Calculated properties

When hexagonal Ba3Ca3As4P2 (space group P-62m, hexagonal) is calculated with r2SCAN+rVV10 (remark: without LO-TO splitting), the top zone-centre optical mode is 301 cm-1.
When Na3MoCl6 (space group P-31c) is calculated with r2SCAN+U+rVV10 (remark: without LO-TO splitting), the top zone-centre optical mode is 325 cm-1.
We ran r2SCAN on monoclinic CsIn5S8 (space group C2/m, monoclinic) (remark: without LO-TO splitting) and found that its top zone-centre optical mode is 341 cm-1.
When trigonal AcFeSbO6 (space group P-31c, trigonal) is calculated with r2SCAN+U (remark: has imaginary modes; without LO-TO splitting), the top zone-centre optical mode is 691 cm-1.
When monoclinic Hg3HfSe2Cl6 (space group P21/c, monoclinic) is calculated with r2SCAN+rVV10 (remark: without LO-TO splitting), the top zone-centre optical mode is 332 cm-1.
When BaCu2Se2 (space group I4/mmm) is calculated with r2SCAN (remark: without LO-TO splitting), the top zone-centre optical mode is 182 cm-1.
When hexagonal SrInAsO (space group P63mc, hexagonal) is calculated with r2SCAN (remark: without LO-TO splitting), the top zone-centre optical mode is 559 cm-1.
We ran r2SCAN on KY(BH4)4 (space group Cmcm) (remark: has imaginary modes; without LO-TO splitting) and found that its top zone-centre optical mode is 2585 cm-1.
We ran r2SCAN+rVV10 on orthorhombic Cs5Nb2S4Cl9 (space group Immm, orthorhombic) (remark: without LO-TO splitting) and found that its top zone-centre optical mode is 601 cm-1.
When hexagonal Al3BC (space group P63/mmc, hexagonal) is calculated with r2SCAN (remark: without LO-TO splitting), the top zone-centre optical mode is 850 cm-1.
When orthorhombic BaB5O7F3 (space group Cmc21, orthorhombic) is calculated with r2SCAN (remark: without LO-TO splitting), the top zone-centre optical mode is 1454 cm-1.
In experiments on ZnGa2Se4 (I-4), the highest zone-centre phonon is 259 cm⁻¹ (room-temperature Raman). When defect chalcopyrite ZnGa2Se4 is calculated with r2SCAN (remark: without LO-TO splitting), the top zone-centre optical mode is 254 cm-1.